DFT results

rhombohedral MnCr2SiSe6 [R3] by DFT (LDA) → net magnetization 1.09 μ_B/atom
laitakarite (Bi4Se3) [R-3m] by r²SCAN+D3(BJ)-ATM → cell volume per atom 30.8 Å^3/atom [measured: volume 30.08 Å³/atom (diffraction)]
tetragonal TiNbMo6 [P4/mmm], [110], [001] shear strain component = +3% by DFT-r2SCAN → average distance from each atom to its closest neighbor 2.714 Å, minimum distance from Mo to its nearest neighbors 2.711 Å, maximum distance from Mo to its first-shell neighbors 2.773 Å
tetragonal LaRh2Si2 [I4/mmm] by PET-OMat-S (machine-learned potential) → maximum zone-centre phonon frequency ω_max of the modelled cell 337.2 cm⁻¹
hexagonal ZrNi6Ge6 [P6/mmm] by MACE-MPA-0 (machine-learned potential) → minimum optical phonon frequency ω_min at the Γ point (imaginary modes negative) -34.00 cm⁻¹
SnGa4O7 [Pc] by MACE-MPA-0+D3(BJ) (machine-learned potential) (remark: without LO-TO splitting) → highest optical phonon frequency at Γ 713 cm⁻¹
monoclinic V2Se5 [P21/m] by HSE06+D3(BJ) → net magnetization 0.18 μ_B/atom
orthorhombic Ba4NiBiO8 [Cmmm], +4.5% uniaxial deformation along [001] by DFT-PBEsol → DOS within ~0.4 eV of EF 0.321 states/eV per atom, E_strained − E_unstrained 13.27 meV/atom, uniaxial stress (+ tensile, − compressive) 5.946 GPa
tetragonal ScFe2Ga4 [I4/mmm], pressure: 6 GPa by DFT-r2SCAN → DOS within ~0.2 eV of EF 0.394 states/eV per atom, spin polarization ratio near the Fermi energy -24.10 %, largest local magnetic moment (spin contribution) 2.288 μB
C3Br5AuClN [P21/m] by r²SCAN+D4 (remark: doubtful: the cell's symmetry or starting geometry may have kept it from a lower structure) → calculated minimum direct band gap 2.970 eV
orthorhombic Ca2CoZn2 [Immm] by PET-OMat-S (machine-learned potential) → cell volume per atom 21.7 Å^3/atom
orthorhombic Zr3GeN [Cmcm] by r²SCAN+D3(BJ) → DOS within ~0.2 eV of EF 0.426 states/eV per atom
tetragonal PtNiSi [P4/nmm] by PET-OMat-S (machine-learned potential) → minimum optical phonon frequency ω_min at the Γ point (imaginary modes negative) 95.11 cm⁻¹
Li [Im-3m] by DFT-r2SCAN → DOS within ~0.2 eV of EF 0.448 states/eV per atom, average Fermi velocity 9.100 10⁵ m/s
rhombohedral InGa4P3Bi2 [R3m] by MACE-MPA-0 (machine-learned potential) → elastic stiffness coefficient c44 18.55 GPa, VRH Poisson's ratio 0.337, longitudinal acoustic velocity (polycrystalline average) 3.773 km/s, aggregate shear-wave velocity VS 1.873 km/s, Debye temperature from elastic constants 209.9 K
trigonal Fe3Al2Sn [P-3m1] by DFT (LDA) → minimum optical phonon frequency ω_min at the Γ point (imaginary modes negative) 162.2 cm⁻¹
C10H8FNO2S [P-1] by HISS → calculated minimum direct band gap 5.629 eV
orthorhombic Ga4B3P7 [Imm2], cell parameters taken from Al4B3P7 by DFT-HSE06 → calculated minimum direct band gap 1.629 eV
tetragonal SrZnIn3 [I4mm] by DFT (LDA) (remark: doubtful: it includes the strain energy of another functional's geometry) → formation energy from the elements -0.36 eV atom⁻¹
Y2CoMnCSi2 [Cm], -2% uniaxial strain along [001] by DFT-r2SCAN → cell volume per atom 15.3 Å^3/atom
CaSnS2 [Imma] by DFT-r2SCAN → formation energy from the elements -1.40 eV atom⁻¹
hexagonal CaLiAs [P-6m2] by DFT-r2SCAN → calculated minimum direct band gap 1.573 eV
tetragonal SrCaB4C4 [P4/mcc] by DFT-r2SCAN → me* 0.75 m₀
monoclinic AlAu3O6 [C2/m], -1% uniaxial deformation along [010] by DFT-PBEsol → E_strained − E_unstrained 0.914 meV/atom, uniaxial stress (+ tensile, − compressive) -2.162 GPa